First-principles data

Q: What does LDA give for In₄Bi (P3̄m1, trigonal) (+1.2% shear, axes [0001] and [112̄0])?
A: The calculated energy band gap is 0.00 eV.

Q: What does TASK give for Cs2SiH6 (Fm-3m)?
A: The calculated energy band gap is 4.73 eV.

Task: estimate the HSE06+D3 result for Sb₄As₂TeS₃ (Cm, monoclinic).
Answer: calculated energy band gap 0.58 eV

Q: What does HISS give for Pt₆Pd₅Si (Cmmm, orthorhombic)?
A: The calculated energy band gap is 0.00 eV.

Task: estimate the PBEsol+DMFT result for FePt₆Au (P4/mmm, tetragonal).
Answer: calculated energy band gap 0.00 eV

Task: estimate the HISS result for Sc4SbS2 (Cmcm) (-1.5% biaxial strain in the (001) plane).
Answer: calculated energy band gap 0.00 eV

Q: What does PBEsol give for Ga5Al3As8 (R3m) (R3m order with 25% unlike pairs)?
A: The calculated energy band gap is 0.76 eV.

Task: estimate the WC result for CaAu2Si2 (I4/mmm).
Answer: calculated energy band gap 0.00 eV

Task: estimate the GLLB-SC result for HgPbZnCdS₄ (Cm, monoclinic).
Answer: calculated energy band gap 2.15 eV

Task: estimate the HSE06 result for HfSiGe₂O₈ (C2/m, monoclinic) (C2/m-ordered, unlike-pair fraction 67%).
Answer: calculated energy band gap 4.46 eV

Q: What does HSE06 give for Sn₂Ge₂SeTe₃ (Pm, monoclinic) (ε = +1.6% along [010], all other strain components zero)?
A: The calculated energy band gap is 0.85 eV.

Q: What does MS1 give for U₃O₈ (Cmmm, orthorhombic) (+2.25% biaxial (010) strain at constant perpendicular cell length) (remark: doubtful: so small a gap may close between the k-points)?
A: The calculated energy band gap is 0.08 eV.
In the lab, U3O8 (Amm2) shows a band gap of 1.89 eV (film, UV-vis spectroscopy).

Q: What does GLLB-SC give for TeAsI (P2₁/m, monoclinic) (+2.4% (100) biaxial strain)?
A: The calculated energy band gap is 1.41 eV.

Task: estimate the HSE06 result for RhNiCu₃Al₅ (P4mm, tetragonal).
Answer: calculated energy band gap 0.00 eV

Task: estimate the EV93 result for Sr2As2O2S3 (C2/m).
Answer: calculated energy band gap 1.47 eV

Task: estimate the HSE06 result for BeMg₂Se₂Te (P3m1, trigonal).
Answer: calculated energy band gap 3.16 eV

Q: What does HSEsol give for HfNi₂Ru₄Zn (Amm2, orthorhombic) (-2.25% biaxial (001) strain at constant perpendicular cell length)?
A: The calculated energy band gap is 0.00 eV.

Task: estimate the r²SCANh result for Ge6Se5Te (C2/m) (at 2 GPa).
Answer: calculated energy band gap 0.23 eV

Task: estimate the OFR2 result for Hf₃AuN (Pm3̄m, cubic) (+2% (110) biaxial strain).
Answer: calculated energy band gap 0.00 eV

Q: What does r²SCAN+D3(BJ) give for C₉H₅N (P1̄, triclinic) (+1.5% biaxial (001) strain at constant perpendicular cell length)?
A: The calculated energy band gap is 3.12 eV.

Q: What does LAK give for Mg₄TiAg₅ (P4/mmm, tetragonal)?
A: The calculated energy band gap is 0.00 eV.

Task: estimate the HSE06 result for Ge₃Bi₂Te₆ (R3m, rhombohedral) (uniaxially strained by +0.75% along [112̄0]).
Answer: calculated energy band gap 0.00 eV
In experiments on unstrained Ge3Bi2Te6 (R-3m), the band gap is 0.24 eV (0 K).

Task: estimate the PBE0 result for WMo₂S₂Se₄ (Cm, monoclinic) (-3.6% (001) biaxial strain).
Answer: calculated energy band gap 2.16 eV

Task: estimate the rMS-RPBEl result for Sr₂CoO₃H (Immm, orthorhombic).
Answer: calculated energy band gap 0.00 eV

Task: estimate the HSE06 result for Cd₂Pb₃S₃Se₂ (Imm2, orthorhombic).
Answer: calculated energy band gap 1.63 eV

Task: estimate the r²SCAN result for RuCo₂Pt₄Ni (P2/m, monoclinic).
Answer: calculated energy band gap 0.00 eV

Q: What does HSE06 give for Cu2ZnTiS2Se2 (Fmm2)?
A: The calculated energy band gap is 1.35 eV.

Task: estimate the HSE06+D3 result for CFN (Imm2, orthorhombic).
Answer: calculated energy band gap 7.59 eV

Q: What does BEEF-vdW give for Lu₂Co₃NiSi₄ (C222, orthorhombic)?
A: The calculated energy band gap is 0.00 eV.

Q: What does HSE06 give for melilite-type Ca₂ZnGe₂O₇?
A: The calculated energy band gap is 4.88 eV.

Task: estimate the HLE16 result for pyrochlore La₂Zr₂O₇ (remark: doubtful).
Answer: calculated energy band gap 2.16 eV

Q: What does PBEsol give for La₂CuAu₃Sn₄ (P4̄m2, tetragonal) (-1.6% (110) biaxial strain)?
A: The calculated energy band gap is 0.00 eV.